B$_{4}$Al$_{3}$NP$_{6}$ (space group R3m, No. 160) by SevenNet-0 (machine-learned potential) => lowest optical phonon at the zone centre (negative if imaginary) 46.98 cm⁻¹
SbI$_{3}$Br$_{2}$Cl$_{6}$ (space group P$\bar{1}$, No. 2), at a pressure of 6 GPa by r²SCAN+D3(BJ) => calculated band gap 1.1 eV
Ga$_{6}$AlP$_{5}$As$_{2}$ (space group R3m, No. 160) by PET-OMat-S (machine-learned potential) => lowest optical phonon at the zone centre (negative if imaginary) 40.55 cm⁻¹, mean lattice thermal conductivity at 300 K 30.79 W/(m K), lattice thermal conductivity across the c axis at 300 K 34.93 W/(m K), lattice thermal conductivity along the c axis at 300 K 22.52 W/(m K), mean lattice thermal conductivity at 300 K with a single isotope of each element 31.66 W/(m K)
ScGaBi$_{2}$S$_{6}$ (space group Pm, No. 6) by DFT-HSE06 => calculated band gap 1.8 eV
Sn$_{3}$Pb$_{3}$S$_{2}$Se$_{4}$ (space group C2, No. 5) by PET-OMat-S (machine-learned potential) (remark: without LO-TO splitting) => top optical phonon 185 cm-1
MgGa$_{2}$SiN$_{4}$ (space group I$\bar{4}$2m, No. 121) by r²SCANh => calculated band gap 4.1 eV
La$_{2}$HfN (space group Immm, No. 71) by DFT-PBEsol => energy of formation -0.7 eV/atom
PtAu$_{4}$ (space group I4/m, No. 87), (100)-plane biaxial strain: -1.5% by PET-OMAD-S (machine-learned potential) => energy relative to the unstrained cell 2.544 meV/atom, mean in-plane stress, positive in tension -1.785 GPa
Bi$_{4}$AsPSe$_{3}$S (space group Cm, No. 8) by DFT-HSE06 (remark: doubtful: it includes the strain energy of another functional's geometry) => energy of mixing from Bi4As2Se3S and Bi4P2Se3S in the Cm structure 4.373 meV/atom
W$_{2}$Se$_{3}$Te (space group P3m1, No. 156), (0001)-plane biaxial strain: +3% by DFT (LDA) => volume 22 Å³/atom
Sn$_{3}$Pt$_{2}$S$_{8}$Se$_{2}$ (space group P3m1, No. 156), -1.5% axial strain in the [11$\bar{2}$0] direction by r²SCAN+D3(BJ) => lowest optical phonon at the zone centre (negative if imaginary) 13.77 cm⁻¹
CaAu$_{2}$AgZn$_{2}$ (space group P$\bar{3}$m1, No. 164) by BEEF-vdW => energy of formation -0.4 eV/atom
high-pressure orthorhombic FeP$_{4}$ by DFT-HSE06 => lowest optical phonon at the zone centre (negative if imaginary) 177.1 cm⁻¹
PdGe (space group P2$_{1}$3, No. 198), at a pressure of 5 GPa by DFT-PBEsol => volume 15 Å³/atom; vs experimental value: PdGe (Pnma) at ambient pressure: volume 15.75 Å³/atom (diffraction)
wakefieldite (YVO$_{4}$), (001)-plane biaxial strain: -1.5% by DFT-PBEsol => volume 13 Å³/atom; vs experimental value: unstrained YVO4 (I41/amd): volume 13.28 Å³/atom (diffraction)
C49 TiSi$_{2}$ by DFT-r2SCAN => lattice constant a 3.528 Å, lattice constant b 13.51 Å, lattice constant c 3.564 Å, density 4.066 g/cm³, mean distance to the nearest neighbour 2.489 Å, shortest distance from Si to its first shell of neighbours 2.380 Å; vs experimental value: density 3.9 g/cm³ (C49); TiSi2 (Cmcm): a = 3.55, b = 13.49, c = 3.55 Å (film, X-ray diffraction, on the paper's own axes)